Calculated properties

evGW0 run on scheelite-type CaMoO4 (space group I41/a), on the r2SCAN structure finished: computed energy gap = 6.04 eV [measured: band gap 3.87 eV (powder, optical band gap)]
vdW-DF3-opt2 run on hexagonal cesium manganese bromide (space group P6₃/mmc, hexagonal) finished: a-axis lattice constant = 7.525 angstrom, c = 6.330 angstrom [measured: a = 7.618, c = 6.519 Å (diffraction)]